Calculated properties

With HSE, we obtain for InF (space group P63/m) a calculated least direct gap of 1.99 eV and a calculated band gap with spin-orbit coupling of 1.36 eV. With HSE, we obtain for Ho3LaS6 (space group P2_1/m, monoclinic) (remark: 4f levels left out) a calculated least direct gap of 1.82 eV. Calculations on AsNiO5Zn (space group Pnma, orthorhombic) with HSE yield a calculated least direct gap of 2.05 eV. Calculations on Nb2O9Ra3Yb (space group P-3m1, trigonal) with HSE yield a calculated least direct gap of 0.66 eV. Calculations on Co2FeO4 (space group Imma) with r2SCAN+U yield a calculated least direct gap of 1.51 eV. With HSE, we obtain for CaCmV2O6 (space group Pc) a calculated least direct gap of 1.86 eV. Calculations on AlCa2GaO5 (space group Cmc2_1, orthorhombic) with HSE yield a calculated least direct gap of 5.41 eV and a calculated band gap with spin-orbit coupling of 5.23 eV. Measurements on LaCoO3 (rhombohedral distorted perovskite, R-3c) find a band gap of 0.6 eV. With HSE, we obtain for lanthanum cobaltite (space group C2/c, monoclinic) a calculated least direct gap of 3.78 eV and a calculated band gap with spin-orbit coupling of 3.64 eV. With HSE, we obtain for Cl3Cu2 (space group Cc, monoclinic) a calculated least direct gap of 0.50 eV. With HSE, we obtain for P2Se6Sn (space group R3, rhombohedral) a calculated least direct gap of 1.59 eV, a calculated band gap with spin-orbit coupling of 1.33 eV and a calculated least direct gap with spin-orbit coupling of 1.48 eV. Calculations on gruzdevite (Cu6Hg3S12Sb4) with HSE yield a calculated least direct gap of 1.11 eV, a calculated band gap with spin-orbit coupling of 1.09 eV and a calculated least direct gap with spin-orbit coupling of 1.09 eV. Calculations on β-magnesium pyrophosphate (space group C2/m, monoclinic) with HSE yield a calculated least direct gap of 7.75 eV and a calculated band gap with spin-orbit coupling of 7.50 eV. Calculations on F2Gd2OSe (space group P6_3/m, hexagonal) with HSE yield a calculated least direct gap of 3.77 eV. With HSE, we obtain for IrI2Br (space group C2/m) a calculated least direct gap of 2.36 eV, a calculated band gap with spin-orbit coupling of 2.18 eV and a calculated least direct gap with spin-orbit coupling of 2.29 eV. Calculations on molybdenum(III) metaphosphate (space group Cc, monoclinic) with HSE yield a calculated least direct gap of 4.13 eV. With HSE, we obtain for Ag2CsS4Ta (space group Ama2, orthorhombic) a calculated least direct gap of 3.19 eV, a calculated band gap with spin-orbit coupling of 3.07 eV and a calculated least direct gap with spin-orbit coupling of 3.16 eV.